formula, space group, system, functional, volume per atom [A^3/atom], experimental value
GeSb2Te4, R-3m, +2.4% isotropic strain within the (0001) plane, DFT (PBEsol), 29.2, -
Li2AuBi, F-43m, at 5 gigapascals, DFT (PBEsol), 17.4, Li2AuBi (F-43m) at ambient pressure: volume 18.38 Å³/atom (diffraction)
WMoS2Te2, P3m1, -3% isotropic strain within the (0001) plane, PBE+D3(BJ), 19.5, -
In3As2Sb, P3m1, -, DFT (PBEsol), 30.3, -